When BiPdSb (P-1) is calculated with LDA, the density of states N(E) averaged over approximately EF ± 0.2 eV is 0.414 states/eV per atom.
When Sn₂ZnMgO₆ (R3) is calculated with r2SCAN+D3(BJ), the hole eff. mass (directional harmonic avg.) is 2.042 m_0 and the ΔH_mix relative to ZnSnO₃ (R32) and MgSnO₃ (R32) is -3.759 meV atom⁻¹.
We ran PBEsol on Sb replacing Se in copper tantalum selenide (Cu₃TaSe₄) (P-43m) (site fraction 1/16) and found that its length of lattice vector a is 5.607 Å, its mean dopant-site bond length (CN = 4) is 2.602 Å and its change in cell volume per atom is 0.716 %.
We ran PBEsol on a neutral Ga vacancy in GaAlPAs (Pmm2) (32-atom cell) (remark: doubtful: the moment doesn't fit the electron count, so bands are partly filled on this k-mesh) and found that its M_tot per cell is 1.714 Bohr magnetons and its largest single-site spin moment (m_max) is 0.147 Bohr magnetons.
When L10 NiFe (P4/mmm) is calculated with PBEsol, the density of states N(E) averaged over approximately EF ± 0.4 eV is 0.799 states/eV per atom, the spin polarization near EF is -28.00 %, the largest single-site spin moment (m_max) is 2.529 Bohr magnetons, the orientationally averaged unscreened plasma frequency is 6.370 eV, the intraband plasma energy for polarisation parallel to the basal plane is 6.489 eV and the unscreened plasma frequency along c is 6.124 eV. As measured, Fe0.5Ni0.5 (alloy, Fm-3m) has an ordered moment of 2.6 μB (for Fe, neutron diffraction and magnetometry).
When the (010) surface of zirconium ruthenium phosphide (ZrRuP) (Pnma) (3.9 Å slab) is calculated with vdW-DF-C09, the calculated band gap is 0.00 eV. Experimentally, bulk ZrRuP (Pnma) has a band gap of 0 eV (a metal, no gap).
When a neutral missing O atom (site 2 of 4) in MnTi₃O₈ (P6₃mc) (24-atom host supercell) is calculated with HSE03, the calculated maximum bandgap in the neighbourhood of the Fermi energy is 1.655 eV, the calculated occupied-unoccupied gap is 0.655 eV, the M_tot per cell is 8 Bohr magnetons and the largest single-site spin moment (m_max) is 3.675 Bohr magnetons.
We ran PBEsol on the (110) surface of β-tin (16.5 Å slab) (remark: doubtful: the k-mesh, or the interpolation on it, may be too coarse) and found that its density of states N(E) averaged over approximately EF ± 0.2 eV is 0.572 states/eV per atom.
We ran RPBE on the (110) surface of L10 NiPd (5.6 Å slab) and found that its vacuum work function is 4.70 eV.
We ran PBE on C replacing N (next to 3 In and 3 Sc) in In₂ScYN₄ (R-3m) (site fraction 1/16) and found that its length of lattice vector a is 3.379 Å, its c-axis lattice parameter is 31.93 Å, its mean dopant-site bond length (CN = 6) is 2.345 Å and its change in cell volume per atom is 0.695 %.
When the (10-10) surface of PtMnTe₂ (P-3m1) (3.7 Å slab) is calculated with MACE-MPA-0 (machine-learned potential), the E_surf is 0.27 J/m^2.
We ran MACE-MPA-0 (machine-learned potential) on SnZrHfGeO₈ (Pmmm) and found that its ΔHf is -2.64 eV atom⁻¹.
We ran r2SCAN on Ge₃BrI₅ (P3m1) (remark: doubtful: it includes the strain energy of another functional's geometry) and found that its ΔHf is -0.50 eV atom⁻¹.
We ran PET-MAD-S 1.6 (machine-learned potential) on the (100) surface of Zr₂Hf₃N₅ (C2/m) (14.0 Å slab) and found that its E_surf is 2.61 J/m^2.
When ZrTiN2 (R-3m) is calculated with RPBE, the density of states N(E) averaged over approximately EF ± 0.4 eV is 0.386 states/eV per atom.
When the (10-10) surface of FeBC (P6₃mc) (4.7 Å slab) is calculated with PBEsol (remark: doubtful: the cells may differ in a second way, such as a distortion that only some of them made, so their differences needn't come from the stated change), the density of states N(E) averaged over approximately EF ± 0.2 eV is 0.509 states/eV per atom, the spin polarization near EF is -33.41 % and the largest single-site spin moment (m_max) is 2.449 Bohr magnetons.
We ran r2SCAN on the (10-10) surface of Mg₂Ca (P6₃/mmc) (5.4 Å slab) and found that its density of states N(E) averaged over approximately EF ± 0.2 eV is 0.763 states/eV per atom.
We ran PBE on F replacing O (next to 3 Mg and 3 Zn) in ZnMg₂O₃ (P-3m1) (+3% (0001) biaxial strain ({111} of the parent cubic lattice), 1 out of 12 replaced) (remark: doubtful: it includes the strain energy of another functional's geometry) and found that its ΔE_sub is 0.99 eV.
When the (11-20) surface of Si₃Ge₂Sn (P3m1) (film thickness: 4.1 Å, termination: H) is calculated with LDA (remark: doubtful: it includes the strain energy of another functional's geometry), the γ (relative to bulk and molecular H₂) is 0.023 J/m^2.
We ran HSEsol on the (11-20) surface of CuAgBr₂ (R3m) (8.4 Å slab) and found that its calculated smallest direct gap is 2.405 eV.
When a neutral Ba vacancy in BaLi2GeS4 (I-42m) (32-atom cell) is calculated with optB88-vdW (remark: doubtful: the moment doesn't fit the electron count, so bands are partly filled on this k-mesh), the M_tot per cell is 1.737 Bohr magnetons and the largest single-site spin moment (m_max) is 0.111 Bohr magnetons.
We ran LDA on Al substituting for Si (site 2 of 4) in SiO2 (C2) (25% Al) and found that its calculated maximum bandgap in the neighbourhood of the Fermi energy is 5.352 eV and its calculated occupied-unoccupied gap is 0.000 eV. Measurements on undoped SiO2 (amorphous, fused silica) find a band gap of 8.9 eV.
We ran MS2 on the (0001) surface of MnCo2 (P-3m1) (11.9 Å film) (remark: doubtful) and found that its density of states at the Fermi energy is 1.307 states/eV per atom.
We ran LDA on the neutral Al self-interstitial in Al₂PAs (R3m) (28-atom host supercell) and found that its calculated maximum bandgap in the neighbourhood of the Fermi energy is 0.567 eV and its calculated occupied-unoccupied gap is 0.000 eV.